Simulation summary

formula & symmetry & case & method & remark & result & lab value \\
\hline
nickel bromide & - & sheet, in-plane uniaxial ε = +2%, ⊥ shortest lattice translation, other dimensions kept constant & PET-OMat-S (machine-learned potential) & - & energy relative to the unstrained cell 2.320 meV/atom; uniaxial stress, positive in tension 0.924 N/m & - \\
BaAl$_{2}$ZrO$_{6}$ & #155 & - & PW91 & - & electron effective mass 0.87 electron masses & - \\
germanium phosphide & - & sheet, biaxial strain ε$_{∥}$ = +1.2% & GLLB-SC & doubtful & electron effective mass 0.29 electron masses & - \\
Ge9Si7 & Pm & +2.4% biaxial strain in the (100) plane, other dimensions held & GGA-PBEsol & - & mean distance to the nearest neighbour 2.425 Å; shortest distance from Si to its first shell of neighbours 2.396 Å; longest distance from Si to its first shell of neighbours 2.470 Å & - \\
Ba$_{2}$LaNbO$_{6}$ & #12 & -2% biaxial strain parallel to (001) & GGA-PBEsol & - & calculated smallest direct gap 3.237 eV & - \\
ZrTaCN & #123 & - & GGA-PBE & - & density of states within about 0.2 eV of the Fermi level 0.326 states/eV per atom; mean Fermi velocity 8.718 10⁵ m/s & - \\
gallium antimonide & #123 & - & r²SCAN & - & density of states within about 0.2 eV of the Fermi level 0.444 states/eV per atom; mean Fermi velocity 10.74 10⁵ m/s & - \\
cobalt(II) bromide & - & sheet & HSE & - & largest spin moment on one atom 2.652 μB & - \\
ordered Sn$_{0.75}$Ge$_{0.25}$O & #12 & under 6 GPa & rev-vdW-DF2 & - & lattice constant a 22.58 Å; lattice constant b 4.459 Å; lattice constant c 4.914 Å; density 6.776 g/cm³; mean distance to the nearest neighbour 2.068 Å; shortest distance from Ge to its first shell of neighbours 1.911 Å & - \\
KGeI3 & R3m & - & PET-OMat-S (machine-learned potential) & - & formation energy -0.88 eV per atom & - \\
WMo2VS8 & Pmm2 & - & DFT-LDA & - & density of states within about 0.4 eV of the Fermi level 0.242 states/eV per atom & - \\
Hf$_{2}$TiVN$_{4}$ & #65 & +2% biaxial strain parallel to (001) & DFT-LDA & - & density of states within about 0.2 eV of the Fermi level 0.452 states/eV per atom; spin polarisation near the Fermi level -6.55 %; largest spin moment on one atom 0.950 μB & - \\
FeCl3 & P63/mcm & - & r²SCAN & - & density of states within about 0.2 eV of the Fermi level 0.389 states/eV per atom; spin polarisation near the Fermi level 48.06 %; largest spin moment on one atom 3.827 μB & FeCl3 (rhombohedral): ordered moment 4.3 μB (for Fe, neutron diffraction) \\
gallium nitride & #194 & - & AM05 & - & shear modulus (Hill average) 89.41 GPa; Young's modulus (Hill average) 226.1 GPa; energy relative to the wurtzite structure 233.0 meV/atom; Poisson's ratio (Hill average) 0.264; longitudinal speed of sound in a polycrystal 6.704 km/s & GaN (P63mc): shear modulus 123 GPa (isotropic average of measured elastic constants), Young's modulus 308 GPa (single crystal), Poisson's ratio 0.183 (298 K); GaN (wurtzite, P63mc): longitudinal speed of sound 8 km/s \\
InGaAlP3 & Imm2 & - & rSCAN & - & electron effective mass 0.17 electron masses & - \\
La$_{3}$AgAu$_{2}$O$_{6}$ & #12 & - & PBEsol0 & - & calculated band gap 4.46 eV & - \\
BaFe2HfO6 & P4/mmm & - & MACE-MPA-0 (machine-learned potential) & without LO-TO splitting & highest zone-center phonon 640 cm⁻¹ & - \\
CaIrO$_{2}$S & #123 & - & MACE-MPA-0 (machine-learned potential) & without LO-TO splitting & highest zone-center phonon 717 cm⁻¹ & - \\
body-centered cubic tantalum & - & - & vdW-DF-cx & - & bulk modulus 211 GPa & bulk modulus 196 GPa (single crystal, 298 K, ultrasonic pulse superposition) \\
HfZr$_{2}$SiO$_{8}$ & #38 & - & WC & doubtful: it includes the strain energy of another functional's geometry & formation energy -3.23 eV per atom & - \\
MoFeAl$_{6}$ & #12 & +2.4% biaxial strain parallel to (100) & EAM (force field) & doubtful: it relaxed to a cell whose proportions differ from the given one's by over 8% & energy relative to the unstrained cell 5.122 meV/atom; mean in-plane stress, positive in tension 1.922 GPa & - \\
γ-dicalcium silicate & - & -1.5% biaxial strain parallel to (001) & GGA-PBEsol & - & electron effective mass 0.55 electron masses & - \\
ZrNbNi$_{2}$ & #6 & uniaxially strained by -2.4% along [010] & r²SCAN & - & density of states within about 0.2 eV of the Fermi level 1.007 states/eV per atom; mean Fermi velocity 2.169 10⁵ m/s; energy relative to the unstrained cell 3.486 meV/atom; uniaxial stress, positive in tension -2.859 GPa & - \\
W3Pt2Al4 & C222 & - & MACE-MPA-0 (machine-learned potential) & - & lowest optical phonon at the zone centre (negative if imaginary) -83.33 cm⁻¹ & - \\